First-principles data

Compound & Space group & System & Theory & Remark & Result & measured \\
\hline
VRh8 & I4/mmm & at 6 GPa & r2SCAN+SOC & - & electronic density of states near the Fermi level (within about 0.2 eV) 0.994 states/eV per atom & - \\
SrIrNiBiSb & P4/nmm & - & DFT (PBEsol) & - & electronic density of states near the Fermi level (within about 0.2 eV) 0.696 states/eV per atom & - \\
BaMnAs & P4/nmm & - & MS2 & - & electronic density of states near the Fermi level (within about 0.2 eV) 0.523 states/eV per atom; spin polarisation near the Fermi level -40.35 %; highest spin moment of any atom 2.085 Bohr magnetons & - \\
Ni$_7$Ag$_2$ & P-62m & in the Ni$_7$Cu$_2$ lattice & DFT (PBEsol) & - & average nearest-neighbor distance 2.337 Å; mean distance between the silver site and the 11 closest atoms 2.478 Å & - \\
HgP$_2$ & P6$_3$/mmc & - & r2SCAN+rVV10 & - & calculated E$_{gap}$ 0.31 eV & - \\
CaSiN2 & P4/nmm & - & r2SCANh & - & calculated E$_g$^dir 1.951 eV; median ħω of optical transitions 9.336 eV & CaSiN2 (orthorhombic, Pbca): optical gap = 4.16 eV (powder, diffuse reflection spectrum) \\
C$_{10}$H$_{22}$MgN$_4$O$_{16}$P$_4$ & P-1 & at a pressure of 4 GPa & HSE06+D3(BJ) & doubtful & hole effective mass (harmonic mean over directions) 3.895 m0 & - \\
GeSiO4 & I41md & -3% biaxial strain in the (001) plane & r2SCAN meta-GGA & - & strain energy E$_s$ 25.09 meV/atom; ⟨σ$_∥$⟩ (tension positive) -16.71 GPa & - \\
TaZrTi2O8 & P422 & - & SevenNet-l3i5 (machine-learned potential) & - & lowest zone-center optical phonon frequency (negative if imaginary) -83.46 1/cm & - \\
SrMgCr$_2$O$_8$ & I-4m2 & - & HSE06 hybrid DFT & - & formation energy from the elements -1.97 eV atom⁻¹ & - \\
RuPtP & F-43m & - & PET-OMat-S (machine-learned potential) & - & volume 14.7 Å³/atom & - \\
Co$_4$AgRu$_5$ & P4/mmm & - & vdW-DF-C09 & doubtful & net magnetic moment μ 0.34 μ_B/atom & - \\
digallium pentatelluride & I4/m & under uniaxial strain of +2% in the [100] direction & mBJ & - & calculated E$_{gap}$ 1.50 eV & Ga2Te5 (I4/m): smallest direct gap = 1.36 eV (film, optical absorption corrected for scattering) \\
Ta$_2$Re$_2$S$_3$Te$_5$ & P3m1 & - & r2SCAN+rVV10 & - & electronic density of states near the Fermi level (within about 0.4 eV) 0.525 states/eV per atom; spin polarisation near the Fermi level 11.75 % & - \\
C$_5$H$_8$NO$_3$PTe & P2$_1$/c & - & DD-RSH-CAM & - & calculated E$_g$^dir 4.405 eV & - \\
Sc$_5$GaTe$_4$ & I4/m & - & DFT-LDA & doubtful: it includes the strain energy of another functional's geometry & formation energy from the elements -1.09 eV atom⁻¹ & - \\